Computed values

[DFT-r2SCAN] cubic strontium hexaboride (SrB6) in Pm-3m, no. 221, (100) surface plane, B-terminated, with 4 B beneath: E_vac − EF = 4.04 eV [experiment: SrB6 (Pm-3m): work function = 2.845 eV (polycrystal, thermionic effective work function)]
[DFT-HSE06] monoclinic Sr2AgAuO4 in C2/m, no. 12, (110) surface plane, terminated by half a layer of SrAg, with O beneath, from the bulk band edges: EA = 0.46 eV
[DFT-r2SCAN] ternary skutterudite Rh2Ge3Se3, (01-12) surface plane, Se-terminated, with Ge beneath, from the bulk band edges: EA = 4.16 eV
[PBE0] hexagonal lanthanum(III) oxide in P-3m1, no. 164, O–Si complex (O_i–Si_La) (remark: the host may rearrange around Si_La–O_i(-3)): binding energy (positive means attraction) for Si_La (q = -1) + O_i (q = -2) → (Si_La-O_i) (q = -3) = 0.56 eV
[r2SCAN with HSE06 band edges] zinc-blende gallium(III) arsenide, Cl dopant on an As site (Cl_As) (remark: further charges may be stable): transition level (+2/0) above Ev = 1.04 eV, transition level (+2/0) below Ec = 0.32 eV
[DFT-r2SCAN] 6H-perovskite Ba3YIr2O9, neutral vacancy on the O sublattice (V_O), 6h site at (0.51, 0.02, 0.25), O-rich conditions: formation energy without structural relaxation = 3.65 eV, variation of the total magnetic moment = 1 μ_B
[r2SCAN+U] orthorhombic MnSn2NbO8 in Cmmm, no. 65, (010) surface plane, terminated by 2 O, with MnSn2NbO4 beneath: atom-projected moment m of the Mn atoms closest to the surface = 3.55 μ_B
[r2SCAN+rVV10] Hf0.762Mo0.238S2 in P-3m1, random alloy: mean absolute spin magnetic moment within Mo atomic spheres = 0.72 μ_B
[r2SCAN with HSE06 band edges] monoclinic ZrO2 in P21/c, Sn on Zr's site, in the growth that favours it most (remark: further charges may be stable): E_form at the VBM (q = 0) = 0.65 eV, E_form at the VBM (q = -1) = 5.23 eV, E_form at the VBM (q = -2) = 9.41 eV
[DFT-r2SCAN] orthorhombic Ru6AlSi5 in Immm, no. 71, (001) surface plane, Ru2Si2-terminated, with Ru2AlSi beneath: out-of-plane displacement of outer silicon atoms (positive away from the slab centre) = 0.00 Å, out-of-plane displacement of outer ruthenium atoms (positive away from the slab centre) = -0.06 Å
[DFT-HSE06] monoclinic AgSiF5 in C2/c, no. 15, (110) surface plane, F-terminated, with Ag beneath, from the bulk band edges: ionization energy = 8.55 eV
[DFT-HSE06] Cu3V0.5As1.5O8 in P-1, no. 2, substitutionally disordered alloy: calculated bandgap = 3.68 eV
[DFT-r2SCAN] hexagonal YScZn2Sn2 in P63/mmc, no. 194, (0001) surface plane, terminated by half a layer of Y, with Sn beneath: out-of-plane displacement of outer yttrium atoms (positive away from the slab centre) = -0.48 Å
[DFT-r2SCAN] orthorhombic LaIrIn2 in Cmcm, no. 63, (010) surface plane, La-terminated, with 2 In beneath: specific surface energy = 0.90 J/m²
[r2SCAN with HSE06 band edges] orthorhombic Ra2B5O9I in Pnn2, no. 34, O-on-I antisite (O_I), 2a position (0, 0, 0.64), optimal growth conditions for forming this defect: formation energy for EF in the middle of the band gap = 0.75 eV
[DFT-HSE06] rhombohedral MgCdTe2 in R3m, no. 160, Pm dopant on a Cd site (Pm_Cd) (remark: 4f levels left out): donor level (+1/0) above Ev = 2.19 eV, donor level (+1/0) below Ec = 0.03 eV
[DFT-r2SCAN] Co3Ga2Ge in Cmmm, (110) surface, ending in Ga over Co and Ge: E_vac − EF = 4.37 eV
[DFT-r2SCAN] zinc-blende indium(III) phosphide, Se–S complex (Se_P–S_P): binding energy (positive means attraction) for S_P (q = +1) + Se_P (q = +1) → (S_P-Se_P) (q = +2) = -0.28 eV
[DFT-r2SCAN] germanium-I, H–B complex (H_i–B_Ge): binding energy (positive means attraction) for B_Ge (q = -1) + H_i (q = +1) → (B_Ge-H_i) (q = 0) = 0.80 eV
[DFT-r2SCAN] Ca2Al3Si4 in Cmc21, (001) surface, ending in Ca over 2 Si: E_vac − EF = 2.60 eV
[DFT-r2SCAN] BaLaSi2 in Cmcm, (021) surface, ending in La over Si: E_vac − EF = 2.09 eV
[r2SCAN+rVV10] rhombohedral YbSiTe3 in R-3, no. 148: exfoliation energy = 15.7 meV/Å², exfoliation energy = 72 meV atom⁻¹, exfoliation energy of the unrelaxed monolayer = 18.9 meV/Å², monolayer DOS at EF = 0.58 per eV per atom, monolayer WF = 5.92 eV
[DFT-HSE06] GaAl7O12 in R-3, N on O's site, site 18f at 0.0 0.16 0.25: acceptor level (0/-1) above Ev = 2.82 eV, acceptor level (0/-1) below Ec = 4.63 eV
[r2SCAN with HSE06 band edges] monoclinic Sr2NdTaO6 in P21/c, no. 14, vacancy on the Sr sublattice (V_Sr): number of unpaired electrons (q = +1) = 1, number of unpaired electrons (q = 0) = 0.00, number of unpaired electrons (q = -1) = 1, number of unpaired electrons (q = -2) = 0.00